## intermetallic PtAu4Cu3 (space group Pmmm, orthorhombic)
PBEsol results
lowest optical phonon at the zone centre (negative if imaginary): 61.08 cm⁻¹

## Na2FeC5N6H4O3 (space group Pnnm, orthorhombic), -3% biaxial strain in (001), no Poisson relaxation
MS1 results
computed band gap: 2.55 eV
experiment: unstrained Na2FeC5N6H4O3 (Pnnm): optical gap 2.45 eV (single crystal, along a, 100 K, polarized absorption)

## Co3Al2B2 (cobalt aluminum boride) (space group Cmmm, orthorhombic)
PBEsol results
elastic Debye temperature: 619.8 K

## intermetallic TiMn2Pt (space group P4/mmm, tetragonal), 90° spin-spiral state
LDA results
magnetic moment: 0.00 μB per atom

## calcium peroxide (CaO2) (space group C2/c, monoclinic)
MACE-MPA-0 (machine-learned potential) results
formation energy: -2.12 eV per atom
experiment: CaO2 (I4/mmm): formation enthalpy -157.5 kcal/mol

## ZrWCSi (space group R3m)
MACE-MPA-0 (machine-learned potential) results
formation energy: -0.33 eV per atom

## Mg3Y2O6 (magnesium yttrium oxide) (space group R3m, rhombohedral)
r2SCAN results
volume: 13.6 Å³ per atom

## magnesium orthotitanate (Mg2TiO4) (space group P-3m1, trigonal), lattice parameters set to Mg2SiO4 values
PBEsol results
hole mass (harmonic mean over directions): 2.034 m_e

## ordered In0.5Ga0.5Bi (space group I-42d, tetragonal)
PET-OMAD-S (machine-learned potential) results
formation energy: 0.06 eV per atom

## La2Fe2O3S2 (space group I4/mmm, tetragonal), -1.2% [110] uniaxial strain
r2SCAN results
magnetic moment: 0.89 μB per atom

## Ca2YSbO6 (space group Fm-3m, cubic)
evGW0@r2SCAN results
computed band gap: 5.33 eV

## Bi3SbSTe5 (space group R3m)
r2SCAN+D3(BJ) results
formation energy: -0.25 eV per atom

## YAg2Ga2 (space group I4/mmm)
LDA results
remark: doubtful: it includes the strain energy of another functional's geometry
formation energy: -0.42 eV per atom

## intermetallic CuAuSn (space group R-3m, rhombohedral), lattice parameters set to CuInSn values
SOGGA11 results
density of states within about 0.2 eV of the Fermi level: 0.424 states/eV per atom

## Nb3VAs4Te4 (space group C2, monoclinic), at 4 GPa
r2SCAN results
magnetic moment: 0.17 μB per atom

## Mg4NiO5 (magnesium nickel oxide) (space group C2/m, monoclinic), all spins aligned parallel
r2SCAN results
computed band gap: 2.85 eV

## intermetallic MnRu4Pb3 (space group I4/mmm, tetragonal)
MACE-MPA-0 (machine-learned potential) results
elastic Debye temperature: 269.1 K

## AuBiS (space group P1)
HSE06 results
remark: doubtful: it includes the strain energy of another functional's geometry
formation energy: 0.03 eV per atom

## CsRbLi2GeO4 (space group P-1, triclinic)
MACE-MPA-0+D3(BJ) (machine-learned potential) results
formation energy: -2.02 eV per atom

## CsBiS2 (cesium bismuth sulfide) (space group R3m, rhombohedral), lattice parameters set to CsBiSe2 values
evGW0@PBEsol results
computed smallest direct gap: 2.357 eV
experiment: unstrained CsBiS2 (β, CsSbS2 type, P21/c): band gap 1.43 eV

## HfPd9Si2 (hafnium palladium silicide) (space group P4/mmm, tetragonal)
PET-MAD-S 1.6 (machine-learned potential) results
formation energy: -0.57 eV per atom

## intermetallic FeAu2In (space group Pmmm, orthorhombic), -1.5% [100] uniaxial strain
BEEF-vdW results
density of states within about 0.4 eV of the Fermi level: 0.597 states/eV per atom
largest spin moment on one atom: 2.588 μB

## BaMnCO3F2 (space group P6_3/m, hexagonal), AFM, alternating (0001) planes
HSE06 results
computed smallest direct gap: 5.666 eV
largest spin moment on one atom: 4.600 μB

## intermetallic TiTa2Mo (space group P4/mmm, tetragonal)
WC results
remark: doubtful: it includes the strain energy of another functional's geometry
formation energy: -0.05 eV per atom